DFT results

| formula | symmetry | theory | volume per atom [Å^3/atom] | experiment |
|---|---|---|---|---|
| Mo₃Zn₂O₈ | P6₃mc | vdW-DF3-opt2 | 11.1 | volume 11.06 Å³/atom (293 K, diffraction) |
| half-Heusler SnNiZr | F-43m | HSEsol | 18.4 | volume 18.91 Å³/atom (diffraction) |
| orthorhombic perovskite FeTbO₃ | - | revPBE+D3 | 11.4 | volume 11.39 Å³/atom (diffraction) |
| D022 Al₃Ta | I4/mmm | MACE-MPA-0 (a learned potential that was trained on PBE), at its own relaxed structure and not DFT's | 15.3 | volume 15.75 Å³/atom (293 K, diffraction) |
| Rb₂TeI₆ | Fm-3m | RPBE | 54.4 | - |
| HgCdSBr | Cmmm | PBEsol | 26.6 | - |
| C15 Fe₂Gd | Fd-3m | r2SCANh | 17.5 | - |
| Pb₂RbBr₅ | I4/mcm | PBE | 35.2 | volume 32.05 Å³/atom (diffraction) |